Calculated properties

GeSiO4 [Cmmm], +2% uniaxial strain along [010] by PBEsol => mean atomic volume 8.8 Å³ per atom
WC-type molybdenum phosphide, under uniaxial strain of +1.6% in the [0001] direction by PBE => mean atomic volume 14.7 Å³ per atom; vs experiment: unstrained MoP (P-6m2): volume = 14.35 Å³/atom (diffraction)
Ta2Mo2O11 [R-3m], +2.25% uniaxial strain along [11-20], other dimensions held by LDA (remark: doubtful) => directionally averaged hole effective mass (harmonic mean) 2.241 m₀
Ga3AlP4 [#8], -1% biaxial strain parallel to (010) by r2SCAN => mean atomic volume 20.0 Å³ per atom
Na2VNbO6 [#225] by PBEsol (remark: doubtful) => average electron effective mass 0.38 m₀
CoPt2Ni [#8], under uniaxial strain of -1% in the [100] direction by PBEsol => average DOS within approximately ±0.2 eV of the Fermi level 1.166 states/eV per atom, mean Fermi velocity ⟨v_F⟩ 2.859 10⁵ m/s, spin polarization near E_F -55.06 %, largest atomic spin magnetic moment 1.874 μ_B, strain energy 1.274 meV/atom, uniaxial normal stress (compression negative) -3.035 GPa
SiSn [#187] by GFN1-xTB (tight binding) => B_0 69 GPa
wurtzite aluminum nitride by GW (G0W0 from PBEsol) => computed bandgap 5.62 eV; vs experiment: band gap = 6.2 eV (2H, direct)
bismuth scandate (BiScO3) [#156] by AM05 => computed bandgap 1.35 eV
HgZnS2 [#156] by PBEsol => formation energy per atom -0.46 eV per atom
LiCaP [#189], +1% biaxial strain parallel to (0001) by AM05 => directionally averaged hole effective mass (harmonic mean) 0.317 m₀, strain energy 1.191 meV/atom, avg. in-plane stress (+ = tension) 1.022 GPa
silicon carbide (SiC) [#194] by PBEsol => average DOS within approximately ±0.2 eV of the Fermi level 0.116 states/eV per atom, relative energy E_rel (reference: P3m1 structure) 711.8 meV/atom